Computed values

| Formula | Space group | System | lab value | Functional | Remark | Result |
|---|---|---|---|---|---|---|
| potassium carbonate | P21/m, monoclinic | - | - | DFT-LDA | - | calculated smallest direct gap 3.575 eV |
| SnPbLi2S2Se2 | P2, monoclinic | -0.75% isotropic strain within the (001) plane | - | DFT (r2SCAN) | - | calculated smallest direct gap 2.319 eV |
| C6Cl2N4S2 | P21/c, monoclinic | at 6 gigapascals | - | r2SCAN+D3(BJ) | - | calculated smallest direct gap 1.111 eV |
| C7H10Se5 | P1 | - | - | hybrid DFT (HSE06) | - | calculated smallest direct gap 2.468 eV; direction-averaged hole mass m_h (harmonic mean) 1.892 m_e |
| C14H16N2Se6 | P-1 | at 4 GPa | - | HSE06+D3(BJ) | - | calculated smallest direct gap 1.611 eV |
| C4H5BrN2O | P-1, triclinic | -3% isotropic strain within the (001) plane | - | r2SCAN+rVV10 | - | calculated smallest direct gap 4.145 eV |
| AlBa2O3Br | P4/nmm, tetragonal | - | - | hybrid DFT (HSE06) | - | calculated smallest direct gap 4.968 eV; direction-averaged hole mass m_h (harmonic mean) 1.534 m_e |
| SeO2 | P42/mbc | - | - | GW (G0W0@r2SCAN) | - | calculated smallest direct gap 5.681 eV; median energy of optical transitions 9.002 eV |
| Zn2AgCu3Si2Se8 | C2, monoclinic | - | - | M08-SO | - | calculated smallest direct gap 3.630 eV |
| BiScPb2O6 | Fm-3m, cubic | in the Ba2ScBiO6 lattice | - | AK13 | - | calculated smallest direct gap 2.302 eV |
| KAlTe2 | P42/m | +1.5% biaxial strain in the (001) plane | - | M08-SO | - | calculated smallest direct gap 4.857 eV |
| LaRbSe2 | R-3m, rhombohedral | in the RbLaS2 lattice | - | LMBJ | - | calculated smallest direct gap 3.210 eV |
| zinc telluride | Pnma, orthorhombic | at 0.5 gigapascals | ZnTe (cubic, F-43m) at ambient pressure: band gap = 2.26 eV (300 K) | hybrid DFT (HSE06) | - | calculated smallest direct gap 2.395 eV |
| BClBrI | P21/m | - | - | PBE0 | - | calculated smallest direct gap 5.408 eV |
| bismuth telluride | P21/m, monoclinic | - | Bi2Te3 (R-3m): smallest direct gap = 0.18 eV | r2SCAN+D4 | - | calculated smallest direct gap 1.176 eV |
| CoKO2 | P63/mmc, hexagonal | - | - | DSH | - | calculated smallest direct gap 5.873 eV |
| AlIn3SbP2As | Ima2, orthorhombic | -2% isotropic strain within the (001) plane | - | hybrid DFT (HSE06) | - | calculated smallest direct gap 0.708 eV; strain energy 6.413 meV atom⁻¹; direction-averaged in-plane stress σ_ip (positive for tension) -1.974 GPa |
| CdAl4Sb4Se | R3m | - | - | HSEsol | - | calculated smallest direct gap 1.413 eV |
| PbBa4Br10 | I4/m, tetragonal | - | - | PBE0 | - | calculated smallest direct gap 5.506 eV |
| PaRbF6 | Cmme, orthorhombic | at 7.5 gigapascals | - | rVV10 | - | calculated smallest direct gap 3.754 eV |
| In2CS | I-42d, tetragonal | - | - | TASK | - | calculated smallest direct gap 1.618 eV |
| Ga4In2Te3S3 | Cm, monoclinic | +4.5% [010]/[001] shear strain | - | N12 | - | calculated smallest direct gap 1.193 eV |
| InSbS2 | R3m, rhombohedral | under biaxial strain of +1.5% in the (0001) plane, other dimensions fixed | - | hybrid DFT (HSE06) | - | calculated smallest direct gap 0.950 eV; direction-averaged hole mass m_h (harmonic mean) 0.518 m_e |
| Zn3Mg2STe4 | R3m, rhombohedral | - | - | DFT (PBEsol) | - | calculated smallest direct gap 0.625 eV |
| Hg2CdS2Se | R3m, rhombohedral | -1.5% isotropic strain within the (0001) plane | - | HSE12s | - | calculated smallest direct gap 0.728 eV |
| As3Al2N3P2 | Cm, monoclinic | in the In3Al2N3P2 lattice | - | hybrid DFT (HSE06) | - | calculated smallest direct gap 0.458 eV |
| CuZnAs | P63mc | -1.5% biaxial strain in the (11-20) plane | - | hybrid DFT (HSE06) | doubtful | calculated smallest direct gap 0.319 eV |
| HfSeHBr | R3m, rhombohedral | - | - | r2SCAN+D3(BJ) | - | calculated smallest direct gap 2.548 eV |
| SrGe4Se4S | Immm | - | - | hybrid DFT (HSE06) | - | calculated smallest direct gap 1.038 eV |
| strontium peroxide | Pnma, orthorhombic | +1.5% isotropic strain within the (010) plane | - | DFT (PBEsol) | - | calculated smallest direct gap 2.841 eV |
| SnZnP14 | Pnma, orthorhombic | [010] axis strained uniaxially by +3% | unstrained SnZnP14 (Pnma): band gap = 1.6 eV | DFT (PBEsol) | - | calculated smallest direct gap 1.014 eV |
| C6H9FO4 | P212121 | at 6 GPa | - | HSE06+D3(BJ) | - | calculated smallest direct gap 5.922 eV |